r2SCAN+rVV10 predicts that Ni5GeS2 (I4/mmm) has a lattice constant a of 3.537 Å, a lattice constant c of 17.07 Å, a density of 6.693 g/cm³ and a mean distance to the nearest neighbour of 2.264 Å.
PBEsol predicts that Cu2OCl2 (Fddd) (remark: doubtful) has a lattice constant a of 7.491 Å and a lattice constant b of 9.623 Å. Experimentally, Cu2OCl2 (Fddd) has a = 7.448, b = 9.599, c = 9.689 Å (293 K, diffraction, on the paper's own axes).